First-principles data

Q: What does r2SCAN give for Na3RuO3 (Cmcm)?
A: The net spin moment is 0.00 μ_B/atom.

Q: What does r²SCAN+U+rVV10 give for Co2TiI7 (C2/m)?
A: The net spin moment is 0.00 μ_B/atom.

Q: What does r²SCAN+U give for CoRuF6 (P-1)?
A: The E_f is -2.14 eV atom⁻¹.

Q: What does r²SCAN+U give for beta-cobalt sulfate?
A: The ρ_calc is 3.75 g/cm3.
In the lab, CoSO4 (Pnma) shows a density of 3.71 g/cm³ (H0_9 type).

Task: estimate the r²SCAN+U result for MgMnSi2O6 (C2/c).
Answer: cell volume per atom 11.4 Å^3/atom

Q: What does r²SCAN+rVV10 give for ThI2Cl2 (I41md)?
A: The net spin moment is 0.00 μ_B/atom.

Task: estimate the r2SCAN result for Sr2Mn2NiSb4 (P4mm).
Answer: ρ_calc 6.07 g/cm3, E_coh per atom 3.44 eV atom⁻¹ and Fermi-level density of states 0.367 per eV per atom

Task: estimate the PBE result for KMnCrF6 (F-43m).
Answer: cell volume per atom 14.8 Å^3/atom

Q: What does r2SCAN give for ZnGaSbTe (P3m1) (temperature: 300, doping: 20)?
A: The calculated bandgap including spin-orbit coupling (negative if the bands overlap) is 0.32 eV.

Task: estimate the r²SCAN+D4 result for H2SO4 (sulfuric acid) (P21/c).
Answer: net spin moment 0.00 μ_B/atom

Q: What does r2SCAN give for Mg2NiCu3 (R-3m)?
A: The incompressibility is 112 GPa.

Task: estimate the r²SCAN+rVV10 result for Na3LiBe4F12 (Ia-3).
Answer: cell volume per atom 9.3 Å^3/atom

Task: estimate the r²SCAN+D4 result for As3F13 (P1).
Answer: ρ_calc 3.36 g/cm3 and formation energy with respect to competing phases 8 meV per atom

Q: What does r2SCAN give for Ca2CrTiO6 (P21/c)?
A: The E_f is -3.06 eV atom⁻¹.

Task: estimate the r²SCAN+rVV10 result for Rb2ZrSnS4 (C2/c).
Answer: calculated energy gap 1.52 eV

Q: What does r²SCAN+rVV10 give for BaAl2As2 (P63/mmc)?
A: The net spin moment is 0.00 μ_B/atom.

Q: What does r²SCAN+U give for Li2TiSiO5 (P4/nmm)?
A: The cell volume per atom is 10.1 Å^3/atom.

Q: What does r2SCAN give for Ta4Re3Si (I4/mcm)?
A: The E_f is -0.29 eV atom⁻¹.

Q: What does PBE0 give for α-samarium metaborate (remark: 4f levels left out)?
A: The calculated minimum direct band gap is 8.27 eV.

Q: What does r²SCAN+rVV10 give for KInGeTe4 (I-4)?
A: The incompressibility is 15 GPa.

Task: estimate the PBE result for W (Pm-3n).
Answer: ρ_calc 18.63 g/cm3, formation energy with respect to competing phases 90 meV per atom, E_coh per atom 8.31 eV atom⁻¹ and Fermi-level density of states 0.34 per eV per atom
In the lab, W (Pm-3n) shows a density of 19 g/cm³ (β-W (A15), X-ray density from lattice constant). In the lab, W (bcc, Im-3m) shows a cohesive energy of 8.9 eV per atom.

Q: What does r²SCAN+U give for CsMnCl3 (cesium manganese chloride) (R-3m)?
A: The net spin moment is 0.00 μ_B/atom.

Q: What does r2SCAN give for CuMnO4 (Cmcm)?
A: The maximum atomic magnetic moment μ_max is 0.65 μB, the saturation magnetisation μ_0M_s is 0.00 T and the abs((N_↑ − N_↓)/(N_↑ + N_↓)) at E_F is 100 %.

Task: estimate the r²SCAN+U+rVV10 result for VIBr2 (P-1).
Answer: calculated energy gap 0.92 eV

Q: What does r²SCAN+U give for K3CoF6 (C2/c)?
A: The E_f is -2.76 eV atom⁻¹.

Q: What does r2SCAN give for spinel mercury chromium sulfide?
A: The cell volume per atom is 19.5 Å^3/atom.

Q: What does r²SCAN+U+rVV10 give for RbFe2Cl6 (Fm-3m)?
A: The maximum atomic magnetic moment μ_max is 4.01 μB, the saturation magnetisation μ_0M_s is 0.05 T and the energy of the lowest non-ferromagnetic order relative to the ferromagnetic state is -159 meV per magnetic atom.

Task: estimate the r²SCAN0 result for K3BF6 (Fm-3m).
Answer: cell volume per atom 13.5 Å^3/atom

Task: estimate the PBE0 result for Rb2LiInF6 (Fm-3m).
Answer: calculated minimum direct band gap 8.56 eV, ρ_calc 4.47 g/cm3 and formation energy with respect to competing phases -1 meV per atom

Q: What does PBE give for orthorhombic platinum monogermanide?
A: The cell volume per atom is 16.9 Å^3/atom.
Measurements on it find a volume of 16.08 Å³/atom (diffraction).

Q: What does r²SCAN+U+V give for FeWCl6 (Cc) (element: W)?
A: The mean Hubbard parameter U from r2SCAN linear-response calculations is 3.62 eV and the average intersite interaction V with the ligands from r2SCAN linear-response theory is 0.65 eV.

Q: What does r2SCAN give for LuYFe3Co (R-3m)?
A: The calculated energy gap is 0.00 eV.